Simulation summary

MgLa2GeO6 in R-3, Ta substituting for Mg, 1 in 4
functional: r²SCAN+D3(BJ)-ATM
substitution energy: 4.89 eV

V4Rh5 in I4/mmm
functional: PBEsol
remark: doubtful: the cell is unstable against strain in DFT
elastic stiffness c11: 205.5 GPa
elastic stiffness c12: 351.6 GPa
elastic stiffness c13: 214.8 GPa
elastic stiffness c33: 335.0 GPa
elastic stiffness c44: 138.0 GPa

PdTl2F6(110) surface in Fm-3m, 9.0 Å thick film
functional: HSE06
calculated E_gap: 3.75 eV

Co4NiAg3 in Pmm2, substitutional iron impurity at the nickel site (Fe_Ni), substituted fraction x = 1/4
functional: MACE-MPA-0 (machine-learned potential)
substitution energy: -0.15 eV

Rh4CoAl5(110) surface in P4/mmm, 8.3 Å thick film
functional: HSE06
magnetic moment per atom: 0.11 Bohr magnetons per atom

Hf2NbWC4 in C2/m, (010) surface, 6.3 Å film
functional: HSE06
remark: doubtful: it includes the strain energy of another functional's geometry
surface energy σ: 3.35 J/m2

Pt3S2Se2Te2(010) surface in Cm, 3.8 Å thick film
functional: HSE06
E_vac − E_CBM: 4.45 eV

Mg2Cd4Y3Ag3 in Imm2
functional: r2SCAN
density: 6.978 g/cm3
mean NN distance: 2.993 Å
lattice parameter along the a axis: 4.962 Å
b lattice parameter: 14.91 Å
cell length c: 7.003 Å
average bond length from Mg to its 8 closest atoms: 3.048 Å

PdGeSe4 in P2/m, two-dimensional (2D) nanosheet, layer number N = 1
functional: LDA
calculated E_gap: 0.39 eV

Hf2Zr3TiIn2 in Fmmm
functional: r2SCAN
mean atomic volume: 21.3 Å^3/atom

SrNbNO2 in P4mm, Ba substituting for Sr, 1 in 8
functional: HSE06
calculated width of the largest electronic gap close to E_F: 3.200 eV
calculated gap between the highest occupied and lowest unoccupied levels: 3.200 eV
experiment: undoped SrNbNO2 (alloy, I4/mcm): band gap 1.9 eV (optical absorption edge)

SrHg3 in P63/mmc, substitutional sodium impurity at the strontium site (Na_Sr), substituted fraction x = 1/6
functional: HSE06
remark: doubtful: it includes the strain energy of another functional's geometry
substitution energy: 0.94 eV